DFT results

| compound | symmetry | system | functional | remark | result | lab value |
|---|---|---|---|---|---|---|
| Ti2MnCN2 | P3m1 | - | DFT-PBEsol | - | net magnetization 0.26 μB per atom | - |
| Ba2AlVSe6 | P4/mmm | - | DFT-PBE | - | formation energy from the elements -1.07 eV per atom | - |
| Y3InGa3AlN8 | Pm | +3% uniaxial strain along [001] | PET-OMAD-S+D3(BJ) (machine-learned potential) | - | strain energy 4.393 meV/atom; uniaxial stress (+ tensile, − compressive) 3.694 GPa | - |
| BiSb7Te12 | R3m | +2% biaxial strain in the (0001) plane | PBE+D3(BJ) | - | volume 32.3 A^3/atom | - |
| BaSnZr2O6 | Pmm2 | -1% biaxial strain in the (001) plane | DFT-PBEsol | - | average electron effective mass 0.77 m₀ | - |
| Sr2AsVO6 | P4/mmm | - | MACE-MPA-0 (machine-learned potential) | - | Hill shear modulus 76.78 GPa; modulus of elasticity (Hill average) 195.2 GPa; elastic modulus C11 218.8 GPa; elastic modulus C12 101.6 GPa; elastic modulus C13 103.4 GPa; elastic modulus C33 227.2 GPa | - |
| BiSb | P21/m | -1% uniaxial strain along [001] | DFT-PBE | - | volume 34.4 A^3/atom | - |
| KAg2Cl3 | Immm | - | SevenNet-l3i5 (machine-learned potential) | - | lowest zone-center optical phonon frequency (negative if imaginary) -71.37 cm^-1 | - |
| ordered Si0.25Ge0.75 | P-4m2 | -3% biaxial strain in the (001) plane, other dimensions held | PET-MAD-S 1.6 (machine-learned potential) | - | strain energy 21.70 meV/atom; ⟨σ_∥⟩ (tension positive) -5.687 GPa | - |
| ordered Sn0.5Si0.5O2 | I41/a | - | DFT-PBEsol | doubtful | harmonic average of the effective mass of holes over crystal directions 2.335 m₀ | - |
| beta-Si3N4 | - | - | DFT-r2SCAN | doubtful: it includes the strain energy of another functional's geometry | relative total energy (P31c phase taken as zero) -3.37 meV/atom | - |
| 4H-SiC | - | +1% uniaxial strain along [0001] | DFT-PBEsol | - | average electron effective mass 0.35 m₀ | unstrained SiC (4H, P63mc): electron mass 0.36 m_e (conductivity) |
| K2CoTe2O6 | C2/m | - | DFT-r2SCAN | - | maximum site-projected spin moment 2.700 μB | - |
| GeV3C3Sn | P3m1 | - | rVV10 | - | calculated density 5.193 g/cm3; ⟨d_NN⟩ 2.083 Å; cell parameter a 3.210 Å; lattice constant c 13.62 Å; mean radius of the first coordination shell around the vanadium site 1.953 Å | - |
| Na2LiScF6 | Fm-3m | - | DFT-PBEsol | - | cell parameter a 7.908 Å; calculated density 2.845 g/cm3; ⟨d_NN⟩ 2.133 Å | - |
| VTa3Si4 | Pmm2 | - | PET-OMAD-S (machine-learned potential) | - | volume 14.9 A^3/atom | - |
| CdMgHg2STe3 | Amm2 | - | DFT-PBE | - | volume 33.3 A^3/atom | - |
| ordered In0.5Ga0.5N | P3m1 | - | GW (G0W0@PBE) | - | theoretical minimum direct band gap 0.757 eV | In0.5Ga0.5N (alloy, wurtzite, P63mc): band gap 1.75 eV (film, 295 K, optical absorption) |
| MnVN2Br2 | P-6m2 | +0.75% biaxial strain in the (0001) plane | rev-vdW-DF2 | - | strain perpendicular to the (0001) plane -0.560 % | - |
| ZrNb5N6 | R32 | at 1.5 GPa | DFT-PBE | - | N(E) within ~0.4 eV of E_F 0.292 states/eV per atom | - |
| Al7Ge2Si7 | P3m1 | - | r2SCAN+rVV10 | doubtful: it includes the strain energy of another functional's geometry | formation energy from the elements 0.30 eV per atom | - |
| Ge2COS | Cc | -1.5% biaxial strain in the (001) plane | MS2 | - | harmonic average of the effective mass of holes over crystal directions 1.608 m₀ | - |
| rock salt ScSe | Fm-3m | - | DFT-PBE | - | elastic modulus C44 21.43 GPa | - |
| BaHfZn2 | P4/mmm | -2% uniaxial strain along [110] | DFT-PBEsol | without LO-TO splitting | top zone-centre optical mode 153 cm^-1 | - |